First-principles data

With r²SCAN, we obtain for lithium zirconium nitride (Li₉Zr₂N₆) (C2) a V/N of 11 Å³ per atom.
With r²SCANh, we obtain for CsLuO2 (P63/mmc) a V/N of 18 Å³ per atom.
With r²SCAN, we obtain for strontium copper indium nitride (Sr₈Cu₃In₄N₅) (Immm) a V/N of 22 Å³ per atom. Experimentally, it has a volume of 22.43 Å³/atom (diffraction).
With r²SCAN+rVV10, we obtain for Pb₃Zn₃WO₆(PO₄)₂ (P321) a V/N of 14 Å³ per atom. Experimentally, it has a volume of 13.79 Å³/atom (293 K, diffraction).
Calculations on lead molybdenum oxide (PbMo₂O₆) (P4/mmm) with r²SCAN yield a V/N of 13 Å³ per atom.
Calculations on the Ce-Pt-Au compound CePtAu (C2/m) with r²SCAN+rVV10 yield a V/N of 22 Å³ per atom.
With r²SCAN, we obtain for the Ti-Cu compound TiCu₂ (Cmcm) a V/N of 13 Å³ per atom.
Calculations on the Mn-Cu-Au compound MnCuAu (Pnma) with r²SCAN yield a V/N of 15 Å³ per atom.
With r²SCAN+rVV10, we obtain for CsLiCl2 (P3221) a V/N of 31 Å³ per atom.
Calculations on beryllium nitride (Be₃N₂) (R3̄c) with PBE yield a V/N of 7 Å³ per atom. Measurements on Be3N2 (Ia-3) find a volume of 6.75 Å³/atom (diffraction).
With r²SCAN+U, we obtain for barium nickel thorium oxide (Ba₂NiThO₆) (Fm3̄m) a V/N of 14 Å³ per atom.
With PBE, we obtain for Mg5Ag9Ga6 (I-4) a V/N of 18 Å³ per atom.
With r²SCAN, we obtain for lithium iron fluoride (LiFeF₃) (Cmc2₁) a V/N of 11 Å³ per atom.
With r²SCAN+U, we obtain for Mg3V2O5 (R3m) a V/N of 10 Å³ per atom.
Calculations on magnesium iron phosphide (MgFe₂P₂) (I4/mmm) with r²SCAN yield a V/N of 13 Å³ per atom.
With r²SCAN+rVV10, we obtain for Zn₅(ClO₄)(NO₃)₉ (P1) a V/N of 11 Å³ per atom.